DFT results

At the r2SCAN with independent particles and HSE06's gap level, K₃P₄F₃ [P2/m, monoclinic] (gap: HSE06, wavelength: 589, thickness: 500) shows an electronic permittivity by independent particles of 5.56.
According to r2SCAN+rVV10 with independent particles and HSE06's gap, Y₄CdCl₁₂ [C2/m, monoclinic] has an electronic permittivity by independent particles of 4.38, a spread of the onset of absorption between polarisations of 0.23 eV, a limiting solar efficiency of a film 500 nm thick of 11.2 % and an absorption coefficient at 589 nm of 3.16 per μm.
According to r2SCAN with independent particles and G0W0's gap, arsenic dioxide [Pnma, orthorhombic] has an electronic permittivity by independent particles of 3.14, a Abbe number of 53.2, a spread of the onset of absorption between polarisations of 0.15 eV and an absorption coefficient at 230 nm of 0.00 per μm.
At the r2SCAN with independent particles and HSE06's gap level, GaAlSiO₄ [Pna2₁, orthorhombic] shows an electronic permittivity by independent particles of 3.25, a Abbe number of 18.5, a spread of the onset of absorption between polarisations of 0.09 eV and an absorption coefficient at 589 nm of 0.00 per μm.
According to an independent-particle absorption spectrum (r2SCAN+rVV10, shifted to HSE06's gap), Be₁₀P₂Se₇ [P3m1, trigonal] has an electronic permittivity by independent particles of 6.18, a long-wave birefringence by independent particles of 0.009, a long-wave refractive index by independent particles of 2.49, a spread of the onset of absorption between polarisations of 0.39 eV and a theoretical height of the onset of absorption above the band gap of 1.52 eV.
According to r2SCAN+rVV10 with independent particles and HSE06's gap, GaSn₂Br₅ [P2₁/c, monoclinic] has an electronic permittivity by independent particles of 5.37, a limiting solar efficiency of a film 500 nm thick of 4.3 % and an absorption coefficient at 589 nm of 0.00 per μm.
At the r2SCAN+rVV10 with independent particles and r2SCAN+rVV10's gap level, Cs2CdGe4 [Imm2] (gap: own, wavelength: 1550, thickness: 500) shows an electronic permittivity by independent particles of 7.95.
At the an independent-particle absorption spectrum (r2SCAN+D4, shifted to HSE06's gap) level, TaNbO₂Br₄ [P1, triclinic] shows an electronic permittivity by independent particles of 5.39 and a theoretical height of the onset of absorption above the band gap of 0.36 eV.
According to r2SCAN with independent particles and HSE06's gap, Ba₁₅Be₄O₁₂Te₇ [P-3m1, trigonal] has an electronic permittivity by independent particles of 4.32, a spread of the onset of absorption between polarisations of 0.03 eV, a limiting solar efficiency of a film 500 nm thick of 24.2 % and an absorption coefficient at 589 nm of 2.86 per μm.
According to r2SCAN with independent particles and HSE06's gap, cubic sodium thioantimonate has an electronic permittivity by independent particles of 4.63, a Abbe number of 13.9, a spread of the onset of absorption between polarisations of 0.00 eV, a limiting solar efficiency of a film 500 nm thick of 1.1 % and an absorption coefficient at 589 nm of 0.00 per μm.
According to r2SCAN with independent particles and r2SCAN's gap, Cd2ZnO3 [Cmc21] has an electronic permittivity by independent particles of 6.46 and a spread of the onset of absorption between polarisations of 0.15 eV.
According to r2SCAN with independent particles and HSE06's gap, CsF3 [Pa-3] has an electronic permittivity by independent particles of 2.59, a Abbe number of 15.0, a spread of the onset of absorption between polarisations of 0.00 eV and an absorption coefficient at 589 nm of 0.00 per μm.
According to r2SCAN+rVV10 with independent particles and HSE06's gap, CaTiN₂ [P4/nmm, tetragonal] has an electronic permittivity by independent particles of 6.82, a spread of the onset of absorption between polarisations of 1.42 eV, a limiting solar efficiency of a film 500 nm thick of 24.0 % and an absorption coefficient at 589 nm of 6.24 per μm.
According to r2SCAN+rVV10 with independent particles and HSE06's gap, NaGeNS [Pmn2₁, orthorhombic] has an electronic permittivity by independent particles of 4.56, a limiting solar efficiency of a film 500 nm thick of 17.9 % and an absorption coefficient at 589 nm of 1.26 per μm.
According to r2SCAN+rVV10 with independent particles and HSE06's gap, SnTa2O6 [C2/c] has an electronic permittivity by independent particles of 5.38, a Abbe number of 15.0, a spread of the onset of absorption between polarisations of 0.28 eV, a limiting solar efficiency of a film 500 nm thick of 3.3 % and an absorption coefficient at 589 nm of 0.00 per μm.
At the r2SCAN+rVV10 with independent particles and HSE06's gap level, Hg4BrF [I4mm] shows an electronic permittivity by independent particles of 8.35, a spread of the onset of absorption between polarisations of 0.13 eV and a limiting solar efficiency of a film 500 nm thick of 24.3 %.
According to r2SCAN with independent particles and HSE06's gap, BaAgP [P6₃/mmc, hexagonal] (gap: HSE06, wavelength: 589, thickness: 500) has an electronic permittivity by independent particles of 10.33.
According to r2SCAN+rVV10 with independent particles and HSE06's gap, Zn2P2S6 [C2/m] has an electronic permittivity by independent particles of 6.22, a Abbe number of 17.1, a spread of the onset of absorption between polarisations of 0.35 eV, a limiting solar efficiency of a film 500 nm thick of 0.6 % and an absorption coefficient at 589 nm of 0.00 per μm.
According to r2SCAN+rVV10 with independent particles and HSE06's gap, Hg₃Nb₂O₂F₈ [P1, triclinic] has an electronic permittivity by independent particles of 4.42, a spread of the onset of absorption between polarisations of 1.16 eV, a limiting solar efficiency of a film 500 nm thick of 12.3 % and an absorption coefficient at 589 nm of 0.00 per μm.
At the r2SCAN+rVV10 with independent particles and r2SCAN+rVV10's gap level, RbMgSb [P4/nmm, tetragonal] shows an electronic permittivity by independent particles of 7.41 and a spread of the onset of absorption between polarisations of 0.44 eV.
According to r2SCAN+D4 with independent particles and r2SCAN+D4's gap, zinc diarsenide [Pna2₁, orthorhombic] has an electronic permittivity by independent particles of 11.11 and a spread of the onset of absorption between polarisations of 0.34 eV.
According to r2SCAN+rVV10 with independent particles and HSE06's gap, BaCu₂O₂ [I4₁/amd, tetragonal] has an electronic permittivity by independent particles of 5.08, a spread of the onset of absorption between polarisations of 0.65 eV, a limiting solar efficiency of a film 500 nm thick of 7.1 % and an absorption coefficient at 589 nm of 0.00 per μm.
According to r2SCAN+rVV10 with independent particles and r2SCAN+rVV10's gap, zinc telluride [F-43m, cubic] has an electronic permittivity by independent particles of 8.10 and a spread of the onset of absorption between polarisations of 0.00 eV. Experimentally, it has an electronic permittivity of 7.28.
At the r2SCAN+rVV10 with independent particles and G0W0's gap level, NaNbTe2 [P-6m2] shows an electronic permittivity by independent particles of 13.52 and a spread of the onset of absorption between polarisations of 0.16 eV.